Task: estimate the MACE-MPA-0 (machine-learned potential) result for Ca₂CdC₃N₆ [C2/m, No. 12].
Answer: ΔE_f -0.67 eV/atom

Task: estimate the RPBE result for the (11-20) surface of alpha-GeTe [R3m] (8.4 Å film) (remark: doubtful: it includes the strain energy of another functional's geometry).
Answer: γ_surf 0.07 J m⁻²

Q: What does PW91 give for the (112̄0) face of α-NaFeO2-type SrHfN₂ (film 4.9 angstroms in thickness)?
A: The VBM depth below vacuum is 2.09 eV.

Task: estimate the r2SCAN meta-GGA result for Ge₇C [Cm, No. 8].
Answer: electronic DOS in a window of about ±0.2 eV centered on the Fermi energy 0.059 states/eV per atom

Task: estimate the HSE06@PBE result for a sheet of monoclinic GaTe [C2/m] (2 layers).
Answer: calculated minimum direct band gap 1.988 eV
In experiments on GaTe (C2/m), the band gap is 1.67 eV (nanostructure, 4 layers, room-temperature photoluminescence peak).

Q: What does r2SCAN meta-GGA give for the (101̄0) face of PdNiSi [P6̄2m, No. 189] (film 16.0 angstroms in thickness)?
A: The electron work function is 4.73 eV.

Task: estimate the DFT (PBE) result for the (112̄0) face of Ge₅Si₂C₃ [R3m, No. 160] (film 6.9 angstroms in thickness).
Answer: γ_surf 0.59 J m⁻²

Q: What does r2SCAN meta-GGA give for a film, in (101̄0) orientation, of palladium ditelluride (around 10 angstroms thick, outermost tellurium swapped out for sulfur)?
A: The electron work function is 5.55 eV.